Simulation summary

According to rVV10, HgS₄Sn₂Zn (P4/nmm, No. 129) has a volume of 25 Å3/atom.
At the DFT-PBEsol level, MoNbRu₂ (P4/mmm, No. 123) shows an elastic tensor component C13 of 255.9 GPa, an elastic tensor component C33 of 343.1 GPa and an elastic tensor component C44 of 118.5 GPa.
According to DFT-PBE, Ge₂HfO₈Si (Pmmm, No. 47) (remark: without LO-TO splitting) has a highest-frequency Γ mode without LO–TO splitting of 857 1/cm.
At the DFT-HSE06 level, HfO₆Pb₂Ti (P4/mmm, No. 123) shows a theoretical smallest valence-to-conduction band gap at the same k-point of 2.817 eV.
According to PET-OMAD-S+D3(BJ) (machine-learned potential), BiO₄Ta (I4₁/amd, No. 141) ([001] axis strained uniaxially by -1%) has a volume of 15 Å3/atom. Measurements on unstrained BiO4Ta (Pnna) find a volume of 13.72 Å³/atom (diffraction).
According to r²SCAN+D4, La₂O₃ (P-3m1, No. 164) ((10-10) plane strained biaxially by +2.4%) has a strain energy per atom of 6.639 meV/atom and a mean in-plane stress σ∥ (positive = tensile) of 2.627 GPa.
According to PBE+rVV10L, MoN (P6₃/mmc, No. 194) ((0001) plane strained biaxially by -1%) has a DOS(EF) of 0.365 states/eV per atom, a strain energy per atom of 4.806 meV/atom and a mean in-plane stress σ∥ (positive = tensile) of -7.561 GPa.
At the PBE+D3(BJ) level, AlAs₃GaIn (P3m1, No. 156) ([11-20] axis strained uniaxially by -0.75%) shows a strain energy per atom of 0.404 meV/atom and a uniaxial normal stress (compression negative) of -0.703 GPa.